## tetragonal tribarium silicate [I4/mcm, no. 140]
RS-DDH results
calculated widest gap near the Fermi level: 5.979 eV
calculated gap between filled and empty levels: 5.979 eV

## Ba2CuO2F2 [I4/mmm], neutral O interstitial, 35-atom cell
GGA-PBEsol results
density of states within about 0.4 eV of the Fermi level: 0.206 states/eV per atom

## tetragonal Zr2TaGe2 [P4/mbm, no. 127], point defect V_Zr^0, 40-atom cell
r²SCAN results
mean outward shift of the defect site's first shell of neighbours: -0.090 Å
largest shift of a host atom: 0.199 Å

## tetragonal Sr2CaAu2 [P4/mbm, no. 127], (100) face, 12.1 Å film
MACE-MPA-0 (machine-learned potential) results
surface energy: 0.52 J/m²

## orthorhombic ruthenium diboride
GGA-PBEsol results
elastic Debye temperature: 766.2 K
lab value: Debye temperature = 701 K (orthorhombic, ceramic, calorimetric, heat capacity)

## Sc2TiRh5B2 [P4/mbm], C substituting for B, 1 in 8
r²SCAN results
density of states within about 0.4 eV of the Fermi level: 0.303 states/eV per atom

## monoclinic Mg3ZnO4 [C2/c, no. 15], point defect Zn_Mg^0 (site 2 of 2), 32-atom cell, from the pure elements
vdW-DF-C09 results
remark: doubtful: it includes the strain energy of another functional's geometry
formation energy: 2.64 eV

## Al5InGa2Te4Se4 [Pm]
rev-vdW-DF2 results
hole mass (harmonic mean over directions): 0.215 m_e
energy of mixing from In3GaTe2Se2 and Al3GaTe2Se2 in the R3m structure: -0.674 meV/atom

## hexagonal TaMo3S6Se2 [P-6m2, no. 187], point defect As_S (site 3 of 3), 1 in 18
r²SCAN+SOC results
remark: doubtful: it includes the strain energy of another functional's geometry
substitution energy: 1.84 eV

## orthorhombic Cd2STe [Pmc2_1, no. 26], (010) face, 22.5 Å film
MS1 results
electron affinity: 4.34 eV

## hexagonal YH3O3 [P6_3/m, no. 176], (10-10) face, 10.8 Å film
SCAN results
remark: doubtful: it includes the strain energy of another functional's geometry
surface energy: 0.38 J/m²

## ZnCr2SnO6 [R3], N substituting for O (site 2 of 2), 1 in 24
r²SCAN results
substitution energy: 4.14 eV

## Sc3RhCu2, film, in (10-10) orientation,, about 8 Å thick ({211} on the underlying cubic axes), with Ag for the outermost Cu
r²SCAN results
calculated band gap: 0.00 eV

## IrRhGe4 [I41/amd], (100) surface, 8.3 Å film
LDA results
density of states within about 0.2 eV of the Fermi level: 0.539 states/eV per atom

## Ga4BP5 [R3m]
rMS-RPBEl results
calculated band gap: 1.02 eV

## cubic MnNiSn [F-43m, no. 216], (110) face, 6.1 Å film
LDA results
net magnetic moment: 1.43 μB per atom

## Ba2ZnReO6 [Fm-3m], Pb substituting for Ba, 1 in 8
r²SCAN+rVV10 results
substitution energy: 4.72 eV

## hexagonal Ti2PBi [P6_3/mmc, no. 194]
PET-MAD-S 1.6 (machine-learned potential) results
bulk modulus: 108 GPa

## CsScHgF6 [P312], neutral H interstitial, 27-atom cell
LDA results
net spin moment of the cell: 1 μB
largest spin moment on one atom: 0.543 μB

## Ti5Nb3C2N6 [Pm], Hf substituting for Nb (next to 1 C and 5 N), 1 in 6
BEEF-vdW results
remark: doubtful: it includes the strain energy of another functional's geometry
substitution energy: -1.32 eV

## TaW3S8 [Imm2], neutral W vacancy (site 2 of 2), 24-atom cell, from the pure elements
r²SCAN+D3(BJ) results
formation energy: 5.37 eV

## triclinic Sn2SiGe3Se12 [P1, no. 1]
PET-MAD-S 1.6+D3(BJ) (machine-learned potential) results
shear modulus (Hill average): 14.27 GPa
Young's modulus (Hill average): 35.61 GPa
highest zone-centre vibration of the computed cell: 446.0 cm⁻¹
energy of mixing from SnGe2Se6 and SnSi2Se6 in the C2/c structure: -0.206 meV/atom
Poisson's ratio (Hill average): 0.247
longitudinal speed of sound in a polycrystal: 2.985 km/s

## monoclinic Ba5Sb4 [P2_1/c, no. 14]
r²SCAN results
lattice constant a: 10.06 Å
lattice constant b: 9.161 Å
lattice constant c: 9.116 Å

## MnHgTe2 [R-3m]
HSE06 results
remark: doubtful: it includes the strain energy of another functional's geometry
formation energy: -0.20 eV per atom

## trigonal Co7Ni2 [P-31m, no. 162], (10-11) face, 9.4 Å film
EAM (force field) results
surface energy: 3.17 J/m²

## orthorhombic MnFeZnAl [Pmmm, no. 47]
HSE06 results
bulk modulus: 97 GPa

## CuTi2Si2 [C2/m]
GGA-PBEsol results
formation energy: -0.66 eV per atom

## monoclinic Rb2VSe5 [C2, no. 5]
MACE-MPA-0 (machine-learned potential) results
remark: not the ground state
bulk modulus: 13 GPa

## orthorhombic Cr3GeC [Cmcm, no. 63], point defect In_Ge, 1 in 6
r²SCAN results
remark: doubtful
substitution energy: 0.54 eV

## Nb4SnSe8 [F-43m], Sb substituting for Sn, 1 in 4
TM results
remark: doubtful: the moment doesn't fit the electron count, so bands are partly filled on this k-mesh
net spin moment of the cell: 1.291 μB
largest spin moment on one atom: 0.330 μB

## WMoS3Se, Br substituting for Se in a sheet, 1 in 6
LDA results
calculated widest gap near the Fermi level: 1.327 eV
calculated gap between filled and empty levels: 0.000 eV

## cubic MgPtAgGa [F-43m, no. 216], (110) face, 6.7 Å film
MS-PBEl results
work function: 4.25 eV